First-principles data

We ran DFT-PBEsol on ScS2 (C2/m) and found that its formation enthalpy is -1.63 eV/atom.
When ScMnPt2 (P4/mmm) is calculated with TM, the N(E) within ~0.2 eV of E_F is 0.354 states/eV per atom, the ⟨v_F⟩ is 4.608 10⁵ m/s, the spin polarization near E_F is -84.82 % and the maximum spin magnetic moment on a single atom is 3.628 μ_B.
When Hf4GaC2Te (P-6m2) is calculated with rMS-RPBEl, the N(E) within ~0.2 eV of E_F is 0.208 states/eV per atom.
When ScAgSn2Se4 (P-1) (chemically ordered, P-1) is calculated with DFT-PBEsol, the ΔE relative to the P2/m configuration is -22.32 meV per atom.
When NiPd2Sn4 (Cm) (-4.5% biaxial strain in the (010) plane) is calculated with DFT-r2SCAN, the mean atomic volume is 18.9 Å^3/atom.
We ran HSE06+D3 on perfluoromethane phase II and found that its mean atomic volume is 13.4 Å^3/atom. Experimentally, CF4 (C2/c) has a volume of 13.32 Å³/atom (diffraction).
We ran PET-OMAD-S (machine-learned potential) on Hf3ZrRu4 (Fmmm) and found that its VRH shear modulus G is 93.47 GPa, its Young's modulus (Voigt–Reuss–Hill average) is 241.5 GPa, its largest normal-mode wavenumber at the simulation cell's Brillouin-zone center is 222.4 cm-1, its ΔE relative to the Pmmm configuration is 0.189 meV per atom, its Poisson's ratio (Voigt–Reuss–Hill average) is 0.292 and its polycrystalline P-wave velocity is 4.964 km/s.
When Mn4CoIr3 (I4/mmm) is calculated with DFT (LDA), the N(E) within ~0.2 eV of E_F is 0.788 states/eV per atom, the spin polarization near E_F is 56.43 %, the maximum spin magnetic moment on a single atom is 3.042 μ_B, the E_MAE (easy axis > 0) is 0.171 meV per atom, the MAE per unit volume (positive for easy-axis anisotropy) is 2.185 MJ/m³ and the orbital moment m_orb of the most strongly magnetic element is 0.087 μ_B.
When MgSnGeO5 (C2/c) is calculated with DFT-r2SCAN, the formation enthalpy is -2.10 eV/atom.
When TiWAlC (P-6m2) (+1% uniaxial strain parallel to [1-100]) is calculated with DFT-r2SCAN, the N(E) within ~0.2 eV of E_F is 0.543 states/eV per atom, the strain energy E_s is 1.145 meV per atom and the σ_uniaxial (tensile > 0) is 2.822 GPa.
When ordered Hf0.5Ti0.5O2 (P-421m) is calculated with DFT-HSE06, the computed E_gap is 3.88 eV. In experiments on Hf0.5Ti0.5O2 (orthorhombic, Pbcn), the optical gap is 3.42 eV (film, as deposited, indirect allowed transition, XPS Hf:Ti 0.48:0.52, optical absorption).
We ran DFT-HSE06 on Mn2Fe2Co3 (Cm) and found that its N(E) within ~0.2 eV of E_F is 0.252 states/eV per atom, its spin polarization near E_F is -10.87 % and its maximum spin magnetic moment on a single atom is 3.571 μ_B.